{"compound": "cubic cesium hexafluoroaluminate", "system": "+0.5% uniaxial strain along [110]", "method": "r²SCAN", "lowest Γ-point phonon frequency excluding acoustic modes (imaginary reported as negative) [1/cm]": -36.08, "ε∞ (isotropic average)": 2.207, "static refractive index n(0) averaged over directions": 1.486}
{"compound": "K2NiF4", "space_group": "I4/mmm", "expt.": "ordered moment = 2 μB (K2NiF4 type, for Ni)", "method": "rSCAN", "remark": "not the ground state", "largest atomic spin magnetic moment [Bohr magnetons]": 1.780}
{"compound": "tetragonal tungsten phosphide (WP)", "space_group": "I4₁md", "method": "PET-OMat-S (machine-learned potential)", "K0 [GPa]": 228}
{"compound": "cubic AlCoMnTa", "space_group": "F4̄3m", "method": "r²SCAN", "computed Eg [eV]": 0.47}
{"compound": "tetragonal mercury indium sulfide (HgIn₂S₄)", "space_group": "P4̄2m", "method": "r²SCAN", "conduction-band effective mass [mₑ]": 0.18}
{"compound": "orthorhombic Sr₂OF₂", "space_group": "Cmmm", "method": "TPSS", "conduction-band effective mass [mₑ]": 0.56}
{"compound": "rhombohedral Li₇AuO₄", "space_group": "R3̄m", "method": "PBE0@PBE", "computed Eg [eV]": 4.62}
{"compound": "trigonal Mo₂W", "space_group": "P3̄m1", "system": "+0.5% biaxial strain in the (0001) plane", "method": "PBEsol", "density of states within about 0.2 eV of the Fermi energy [states/eV per atom]": 0.566, "average band velocity magnitude at EF [10⁵ m/s]": 7.492, "E_strain [meV per atom]": 0.923, "average in-plane stress (tensile positive) [GPa]": 2.229}
{"compound": "tetragonal Cu₂Ni", "space_group": "I4/mmm", "system": "on the lattice of PtCu2", "method": "r²SCAN", "remark": "doubtful", "density of states within about 0.2 eV of the Fermi energy [states/eV per atom]": 0.599}
{"compound": "trigonal ordered Na₀.₇₅Li₀.₂₅S", "space_group": "P3m1", "system": "+1% biaxial strain in the (0001) plane", "method": "PBEsol", "length of lattice vector a [Å]": 4.388, "cell length c [Å]": 19.83, "volumetric mass density [g/cc]": 2.050, "average nearest-neighbor distance [Å]": 2.494, "min. Na–1NN distance [Å]": 2.755, "longest center-to-vertex distance in the Na coordination polyhedron [Å]": 2.921}
{"compound": "2H-silver", "system": "-0.75% biaxial strain in the (0001) plane", "expt.": "unstrained Ag (Fm-3m): band gap = 0 eV (a metal, no gap)", "method": "SCC-DFTB (tight binding)", "computed Eg [eV]": 0.00}
{"compound": "monoclinic Zr₄MoN₅", "space_group": "C2/m", "system": "on the lattice of HfZr4N5", "method": "PBEsol", "density of states within about 0.2 eV of the Fermi energy [states/eV per atom]": 0.454}